* Mg5AlIn (C2/m): PET-MAD-S 1.6 (machine-learned potential) formation energy per atom -0.1 eV atom⁻¹
* MoW<sub>2</sub>TaSe<sub>8</sub> (P3m1): PBEsol (remark: doubtful: it includes the strain energy of another functional's geometry) formation energy per atom -0.7 eV atom⁻¹
* 1T-HfS<sub>2</sub>, ultrathin sheet, thickness 1 layer: rev-vdW-DF2 formation energy per atom -1.7 eV atom⁻¹
* CdPbSeTe (R3m): SevenNet-0 (machine-learned potential) formation energy per atom -0.5 eV atom⁻¹
* SnNiCu<sub>2</sub> (Ama2): MACE-MPA-0 (machine-learned potential) formation energy per atom -0.1 eV atom⁻¹; vs experiment: SnNiCu2 (alloy, Fm-3m): formation enthalpy -56.39 kJ/mol (298 K, tin solution drop calorimetry)
* AlNb<sub>2</sub>C MAX phase: PBEsol (remark: doubtful: it includes the strain energy of another functional's geometry) formation energy per atom -0.6 eV atom⁻¹
* SnTiS<sub>4</sub> (Imma): LDA formation energy per atom -0.9 eV atom⁻¹
* RbCsTeBr<sub>6</sub> (F-43m): PET-OMAD-S (machine-learned potential) formation energy per atom -1.2 eV atom⁻¹